{"formula": "WMoS4", "sg": "P-6m2", "case": "at 1 GPa", "xc": "HSE06 hybrid DFT", "theoretical electronic band gap [eV]": 1.2, "observed": "WMoS4 (alloy, P63/mmc) at ambient pressure: band gap 1.4 eV (photoluminescence at ambient conditions)"}
{"formula": "hexagonal W2MoC3", "sg": "P-6m2, hexagonal", "xc": "r2SCAN meta-GGA", "theoretical electronic band gap [eV]": 0.0}